When Au substituting for Mn in MnFe3Se4 (space group P-42m) (1 in 4) is calculated with LDA, the electronic density of states near the Fermi level (within about 0.4 eV) is 0.957 states/eV per atom, the spin polarization ratio near the Fermi energy is -28.24 %, the net spin magnetic moment per cell is 4.482 μ_B and the largest on-site spin moment is 2.513 μ_B.

When a Zn_{W} center (12-fold site) in cubic W (space group Pm-3n) (site fraction 1/32) is calculated with PBEsol, the electronic density of states near the Fermi level (within about 0.4 eV) is 0.454 states/eV per atom.

When orthorhombic ordered SnS1.5Te0.5 (space group Pmc2_1) is calculated with r²SCAN, the electronic density of states near the Fermi level (within about 0.4 eV) is 0.104 states/eV per atom.

When orthorhombic lanthanum nickel oxide (La2NiO4) (space group Cmce) is calculated with r²SCAN, the electronic density of states near the Fermi level (within about 0.4 eV) is 0.055 states/eV per atom, the spin polarization ratio near the Fermi energy is -79.85 % and the largest on-site spin moment is 1.659 μ_B. In the lab, it shows an ordered moment of 1.7 μB (for Ni, roughly, by neutron diffraction).

We ran BEEF-vdW on a neutral V_{Si} center in orthorhombic tantalum gallium silicide (Ta5Ga2Si) (space group Fmmm) (supercell of 32 atoms) and found that its electronic density of states near the Fermi level (within about 0.4 eV) is 0.555 states/eV per atom.

We ran PBEsol on orthorhombic intermetallic SrMg4Zn (space group Pmma) and found that its electronic density of states near the Fermi level (within about 0.4 eV) is 0.497 states/eV per atom.

We ran r²SCAN on Au substituting for Ni (site 3 of 4) in Hf2Ni9Al (space group P4/mmm) (1 in 36) and found that its electronic density of states near the Fermi level (within about 0.4 eV) is 0.556 states/eV per atom.

We ran HSE06+D3(BJ) on a neutral S vacancy (site 1 of 3) in Hf3Ta2S3Se7 (space group P3m1) (45-atom cell) and found that its electronic density of states near the Fermi level (within about 0.4 eV) is 0.236 states/eV per atom.

We ran vdW-DF3-opt1 on trigonal ordered ZrTaSe3.5S0.5 (space group P-3m1) (mid pair) and found that its electronic density of states near the Fermi level (within about 0.4 eV) is 0.390 states/eV per atom.

When a Cd_{Sn} center in hexagonal intermetallic CaLaPt4Sn2 (space group P-6m2) (site fraction 1/8) is calculated with r²SCAN, the electronic density of states near the Fermi level (within about 0.4 eV) is 0.457 states/eV per atom.

When a neutral V_{Mg} center in orthorhombic intermetallic Mg2Ag5Cu (space group Pbam) (supercell of 32 atoms) is calculated with PBEsol, the electronic density of states near the Fermi level (within about 0.4 eV) is 0.294 states/eV per atom.

We ran HISS on Ti2Cu3Al3 (space group Pmmm) and found that its electronic density of states near the Fermi level (within about 0.4 eV) is 0.516 states/eV per atom.

We ran r²SCAN on a neutral Ca_{Zr} center in monoclinic calcium yttrium zirconium arsenide (CaY2ZrAs4) (space group P2/m) (supercell of 32 atoms) and found that its electronic density of states near the Fermi level (within about 0.4 eV) is 0.254 states/eV per atom.

When a Te_{S} center in monoclinic Sc4PSe2S (space group P2/m) (site fraction 1/4) is calculated with HSE06, the electronic density of states near the Fermi level (within about 0.4 eV) is 0.362 states/eV per atom.

We ran vdW-DF3-opt1 on a Pb_{Ti} center in tetragonal titanium carbide (Ti2C) (space group I4_1/amd) (site fraction 1/16) and found that its electronic density of states near the Fermi level (within about 0.4 eV) is 0.601 states/eV per atom.

We ran PBEsol on L12 Ni3Sn (remark: doubtful: the average over energy may be far from the value at the Fermi level itself, and can even change the other way) and found that its electronic density of states near the Fermi level (within about 0.4 eV) is 0.856 states/eV per atom.

We ran SCAN+rVV10 on a neutral V_{Ca} center in hexagonal calcium carbide (CaC6) (space group P6_3/mmc) (supercell of 42 atoms) and found that its electronic density of states near the Fermi level (within about 0.4 eV) is 0.198 states/eV per atom.

We ran HSE06+D3(BJ) on an Al_{Nb} center in trigonal hafnium niobium telluride (HfNbTe4) (space group P-3m1) (site fraction 1/4) and found that its electronic density of states near the Fermi level (within about 0.4 eV) is 0.316 states/eV per atom.

We ran PBEsol on a Cd_{In} center (site 1 of 2) in tetragonal intermetallic Pd12In3Sn (space group P4/mmm) (site fraction 1/6) and found that its electronic density of states near the Fermi level (within about 0.4 eV) is 0.747 states/eV per atom.

When tetragonal calcium iridium gallium silicide (Ca2Ir2GaSi) (space group P4mm) is calculated with r²SCAN, the electronic density of states near the Fermi level (within about 0.4 eV) is 0.389 states/eV per atom, the GH is 52.62 GPa, the VRH-averaged elastic modulus E is 128.5 GPa, the C11 is 195.5 GPa, the C12 is 57.43 GPa and the C13 is 39.43 GPa.

When hexagonal intermetallic LaRh6Sn4 (space group P-6m2) is calculated with HSE06, the electronic density of states near the Fermi level (within about 0.4 eV) is 0.317 states/eV per atom.

We ran TM on a neutral V_{La} center (3-fold site) in rhombohedral LaB2C (space group R-3m) (supercell of 48 atoms) and found that its electronic density of states near the Fermi level (within about 0.4 eV) is 0.306 states/eV per atom.

When A15 Mo3Ir is calculated with optPBE-vdW, the electronic density of states near the Fermi level (within about 0.4 eV) is 1.146 states/eV per atom.

We ran mBEEF on an Au_{Ni} center (next to 12 Ni) in hexagonal intermetallic Fe3Ni13 (space group P-6m2) (site fraction 1/39) and found that its electronic density of states near the Fermi level (within about 0.4 eV) is 0.661 states/eV per atom, its spin polarization ratio near the Fermi energy is -56.56 %, its net spin magnetic moment per cell is 54.56 μ_B and its largest on-site spin moment is 3.131 μ_B.